DFT results

| compound | symmetry | theory | mean atomic volume [Å3/atom] | measured |
|---|---|---|---|---|
| monoclinic Cs$_2$Li$_2$Hg$_3$S$_5$ | Cm, monoclinic | r²SCAN | 26.8 | - |
| BC4N | P3m1 | HSE06 | 5.7 | - |
| monoclinic BeSnF$_4$ | P2$_1$/m, monoclinic | rev-vdW-DF2 | 14.5 | - |
| tetragonal Li$_2$RaSi$_2$ | I4/mmm, tetragonal | r²SCAN | 23.4 | - |
| Sr2Ir2CuSi3 | Amm2 | r²SCAN | 18.9 | - |
| rhombohedral ScAl$_3$O$_3$N$_2$ | R3m, rhombohedral | PBE | 10.6 | - |
| rhombohedral KPrTe$_2$ | R$\bar{3}$m, rhombohedral | r²SCAN | 38.3 | volume = 37.21 Å³/atom (diffraction) |
| tetragonal CaTiN$_2$ | P4/nmm, tetragonal | PBE | 13.6 | CaTiN2 (Pmmn): volume = 13.41 Å³/atom (293 K, diffraction) |